Computed values

Crystal, Space group, Case, Functional, Remark, Result, lab value
cubic perovskite CoF3Rb, -, -, r2SCAN0, the highest polar mode's, TO phonon at Γ 401 cm⁻¹, -
Ge2Na2S6Zn, #9, -, r2SCAN0, -, formation energy -0.90 eV/atom, -
magnesite (CMgO3), #167, -, revPBE+D3, -, isotropic shear modulus 66.5 GPa; isotropic Young's modulus 164 GPa; isotropic Poisson's ratio 0.235; elastic constant C11 242 GPa; elastic constant C12 63.2 GPa; elastic constant C13 51.8 GPa, "shear modulus 67.93 GPa (calcite type, 298 K, Hill average from measured single-crystal stiffnesses, ultrasonic pulse), Young's modulus 169.7 GPa (magnesite), Poisson's ratio 0.251 (calcite type, 298 K, Hill average of single-crystal stiffnesses, ultrasonic pulse), C11 259 GPa (ultrasonic), C12 75.6 GPa (magnesite, 298 K), C13 61 GPa (Brillouin scattering)"
rock-salt EuS, Fm-3m, -, r2SCAN, -, cohesive energy 5.02 eV per atom, cohesive energy 204.8 kcal/mol (298 K)
half-Heusler NiSbY, -, structure from r2SCAN relaxation, PBE0, -, theoretical least direct gap 2.05 eV, -
α-LiO4PZn, -, -, RPBE, -, lattice constant a 17.731 Å; lattice constant b 10.027 Å; lattice constant c 17.635 Å; cell angle β 110.95 degrees, -
Ge2Na2Se6Zn, #140, -, r2SCAN+D4, -, formation energy -0.73 eV/atom, -
tetragonal InTe2Tl, -, -, AM05, -, volume 32.3 Å³/atom, volume 32.28 Å³/atom (diffraction)
cubic Laves phase GdIr2, -, -, LAK, -, lattice constant a 7.645 Å, a = 7.55 Å (C15 Cu2Mg type)
KNb3O8, Cmcm, -, r2SCAN, -, volume 15.1 Å³/atom, volume 14.91 Å³/atom (diffraction)
CrF2, #14, -, r2SCAN, -, magnetic moment 1.33 μB/atom, -
ilmenite-type CoO3Ti, -, -, HSE06, -, highest phonon at Γ with LO-TO splitting 776 cm⁻¹, -